DFT results

MoMnNi2 (space group No. 139) was studied in AM05, where its magnetization M equals 0.5 μB per atom.

HfFe5 (space group No. 216) (biaxial ε_∥ = +2%, (001) plane) was studied in r²SCAN, where its magnetization M equals 2.0 μB per atom.

Pt2CoNi9 (space group No. 123) (using the Mn2CoNi9 cell parameters) was studied in r²SCAN, where its magnetization M equals 0.8 μB per atom.

VMnIrNi (space group No. 47) was studied in N12 (remark: doubtful), where its magnetization M equals 0.3 μB per atom.

Within r2SCAN+D3(BJ), O (space group P41212) is found to have a magnetization M of 1.0 μB per atom.

Ir3Fe (space group No. 194) was studied in HSE06 (remark: not the ground state), where its magnetization M equals 1.0 μB per atom.

Within PBEsol+SOC, KLiMnO2 (space group C2/m) (spins ferromagnetic) is found to have a magnetization M of 1.0 μB per atom.

Within r2SCAN+rVV10, C14H12CoN2O10 (space group No. 2) (under an applied pressure of 4 GPa) (remark: doubtful) is found to have a magnetization M of 0.1 μB per atom.

SrRuO3 (space group I4/mcm) was studied in optB86b-vdW, where its magnetization M equals 0.3 μB per atom. In the lab, SrRuO3 (orthorhombic distorted perovskite (GdFeO3 type), Pnma) shows a saturation moment per atom of 0.28 μB (high-field magnetization).

Within PBEsol, EuAg2Si2 (space group No. 139) (biaxial ε_∥ = -0.8%, (110) plane) is found to have a magnetization M of 1.3 μB per atom.

H8Ni3P2O12 (space group No. 14) was studied in r2SCAN+rVV10, where its magnetization M equals 0.2 μB per atom.

trimanganese silicide (space group No. 194) (↑↑↓) was studied in r²SCAN, where its magnetization M equals 0.6 μB per atom.

CoPtNi2Ag4 (space group No. 107) was studied in r²SCAN, where its magnetization M equals 0.4 μB per atom.

Within HSE06, iron carbodiimide (space group No. 63) is found to have a magnetization M of 0.0 μB per atom.

Within PBE+U, Eu2LuTaO6 (space group Fm-3m) is found to have a magnetization M of 1.4 μB per atom.

LaCoZn3 (space group No. 221) (under an applied pressure of 15 GPa) was studied in PBEsol+U+SOC, where its magnetization M equals 0.0 μB per atom.

TaMnNi5Rh (space group No. 47) (under uniaxial strain of +1.6% in the [010] direction) was studied in vdW-DF-C09, where its magnetization M equals 0.5 μB per atom.

Zn7CuO8 (space group No. 123) was studied in r2SCAN+rVV10, where its magnetization M equals 0.1 μB per atom.

Within optB88-vdW, Fe4NiGa2 (space group No. 166) is found to have a magnetization M of 1.2 μB per atom.

Within OFR2, AgCu2MnSe4 (space group No. 42) is found to have a magnetization M of 0.3 μB per atom.

Within PBEsol, Nb5CrMn4 (space group No. 123) (biaxial ε_∥ = -3%, (001) plane) is found to have a magnetization M of 0.0 μB per atom.

Within PBEsol, U2Ni2In (space group P4/mbm) (+2.4% biaxial strain in the (001) plane, other dimensions held) is found to have a magnetization M of 0.5 μB per atom.

FeBi2O6 (space group No. 58) (under an applied pressure of 5 GPa) was studied in HSE06, where its magnetization M equals 0.2 μB per atom.

Co2PtNiN (space group No. 123) (under an applied pressure of 10 GPa) was studied in PBEsol, where its magnetization M equals 0.7 μB per atom.

Within rev-vdW-DF2, HfVBr6 (space group No. 162) (parallel spins) is found to have a magnetization M of 0.4 μB per atom.

Within HSE12, MnAu5Al (space group No. 123) is found to have a magnetization M of 0.0 μB per atom.

Within HSE06, CdMoF6 (space group No. 148) (using the MgMoF6 cell parameters) is found to have a magnetization M of 0.2 μB per atom.

CaMo2O4 (space group No. 141) was studied in LDA, where its magnetization M equals 0.0 μB per atom.

Ni2Pt (space group P-3m1) (on the lattice of Ir2Pt) was studied in PBEsol, where its magnetization M equals 0.6 μB per atom.

Within r²SCAN, Fe2Pd3Au (space group No. 123) (ferromagnetic order) is found to have a magnetization M of 1.2 μB per atom.

pyrochlore Y2Mo2O7 (under uniaxial strain of -0.8% in the [001] direction) was studied in PBEsol, where its magnetization M equals 0.4 μB per atom.

NbCrSe5 (space group No. 11) was studied in HSE06, where its magnetization M equals 0.4 μB per atom.